teschemacherite (NH4HCO3): calculated and measured properties

Density
- calculated, r²SCAN+rVV10: 1.64 g/cm³
- expt.: 1.586 g/cm³ (298 K)
- expt.: 1.58 g/cm³ (293 K)
- expt.: 1.57 g/cm³ (teschemacherite, specific gravity)

Volume
- calculated, r²SCAN+rVV10: 7.99 Å³/atom
- expt.: 8.49 Å³/atom (diffraction)

Formation energy
- calculated, r²SCAN+rVV10: -0.965 eV/atom
- expt.: -849.4 kJ/mol, or -0.8803 eV/atom (formation enthalpy, 298 K)